Formula	Symmetry	experiment	Theory	Volume [Å³ per atom]
IrSr2O3	Immm, No. 71	-	PBEsol	14.8
NaBeAs	P-6m2	NaBeAs (P63/mmc): volume 18.85 Å³/atom (diffraction)	SCAN	19.0